Computed values

LaCN2Br (space group P21/m) / DFT-LDA / computed E_g: 3.18 eV
NbTiCAs (space group P6̄m2) / rVV10 / near-Fermi-level density of states (DOS, window half-width ≈ 0.2 eV): 0.340 states/eV per atom
AuRbTeSe₂ (space group C2/c) / PET-OMat-S (machine-learned potential) / incompressibility: 12 GPa
VAgO₃ (space group R3̄) / DFT-LDA / formation enthalpy: -1.88 eV atom⁻¹
AgBS₂ (space group I4̄2d) / M06-HF / computed smallest valence-to-conduction band gap at the same k-point: 7.861 eV
Y₆SbO₁₂ (space group R3̄) / HSE06 hybrid DFT / near-Fermi-level density of states (DOS, window half-width ≈ 0.4 eV): 0.438 states/eV per atom
SnCa₂O₄ (space group P2₁/m), external pressure of 4 GPa / r2SCAN meta-GGA (remark: without LO-TO splitting) / highest phonon wavenumber at q = 0 (without LO–TO splitting): 777 cm⁻¹
Nb₂MgCaB₈ (space group Immm) / DFT (PBEsol) / near-Fermi-level density of states (DOS, window half-width ≈ 0.4 eV): 0.209 states/eV per atom / VRH shear modulus G: 183.8 GPa / Young's modulus (Voigt–Reuss–Hill average): 419.6 GPa / VRH Poisson's ratio: 0.141 / longitudinal sound velocity v_l (polycrystalline): 9.643 km s⁻¹ / aggregate shear-wave velocity V_S: 6.232 km s⁻¹
Ag₅La (space group F4̄3m) / r2SCAN meta-GGA / near-Fermi-level density of states (DOS, window half-width ≈ 0.2 eV): 0.537 states/eV per atom
Ag₅Sr (space group P6/mmm), in the SrMg₅ lattice / HISS / lowest ω_opt(Γ) (< 0 if imaginary): 31.94 cm⁻¹
ZrRu₄Ge₃ (space group Im3̄m) / PET-OMat-S (machine-learned potential) / formation enthalpy: -0.36 eV atom⁻¹
PbAg₂S₃ (space group Cmc2₁) / SevenNet-0 (machine-learned potential) / VRH shear modulus G: 3.25 GPa / Young's modulus (Voigt–Reuss–Hill average): 9.53 GPa / VRH Poisson's ratio: 0.468 / longitudinal sound velocity v_l (polycrystalline): 3.101 km s⁻¹ / aggregate shear-wave velocity V_S: 0.765 km s⁻¹ / Debye temperature Θ_D from the average sound velocity: 87.90 K
SnZnAgRu (space group F4̄3m) / r2SCAN+SOC / formation enthalpy: 0.13 eV atom⁻¹
TaSiC₂ (space group Pmn2₁) / LAK / near-Fermi-level density of states (DOS, window half-width ≈ 0.2 eV): 0.293 states/eV per atom
orthorhombic CsPbBr3 (space group Pnma), +2.4% uniaxial strain along [100] / DFT (PBEsol) / lowest ω_opt(Γ) (< 0 if imaginary): 18.29 cm⁻¹ / average high-frequency dielectric constant: 4.047 / isotropically averaged refractive index n(λ → ∞): 2.012
Cr₄MnMgSe₈ (space group F4̄3m) / DFT (PBEsol) / volume: 21.0 Å3/atom
VTiZr₄N₆ (space group P3m1) / DFT (PBEsol) / lowest ω_opt(Γ) (< 0 if imaginary): 100.7 cm⁻¹
NbTiP₂ (space group R3m) / DFT (PBEsol) / near-Fermi-level density of states (DOS, window half-width ≈ 0.2 eV): 0.628 states/eV per atom / avg. Fermi velocity v_F: 3.606 10⁵ m/s / VRH shear modulus G: 89.17 GPa / Young's modulus (Voigt–Reuss–Hill average): 227.4 GPa / elastic constant C11: 263.3 GPa / elastic constant C12: 90.03 GPa
LaTe₂ (space group C2/m) / r2SCAN meta-GGA / volume: 37.4 Å3/atom [experimental value: LaTe2 (P4/nmm): volume 31.74 Å³/atom (diffraction)]
Cs2MgPbCl6 (space group Fm-3m) / r2SCAN meta-GGA / volume: 30.7 Å3/atom
PtBaF (space group R3̄m) / DFT (PBEsol) / elastic constant C13: 36.99 GPa / elastic constant C33: 113.6 GPa / elastic constant C44: 21.62 GPa / VRH Poisson's ratio: 0.336 / longitudinal sound velocity v_l (polycrystalline): 3.683 km s⁻¹ / aggregate shear-wave velocity V_S: 1.831 km s⁻¹
YBaNO (space group P4/mmm) / TM / formation enthalpy: -1.87 eV atom⁻¹
MgO (space group P3m1), +1.2% shear strain between [1-100] and [11-20] / revPBE0 / computed E_g: 6.03 eV [experimental value: unstrained MgO (Fm-3m): band gap 7.7 eV (direct, optical)]
CaAlF6 (space group Fm-3m), -0.75% uniaxial strain along [111] / r2SCAN meta-GGA / volume: 16.4 Å3/atom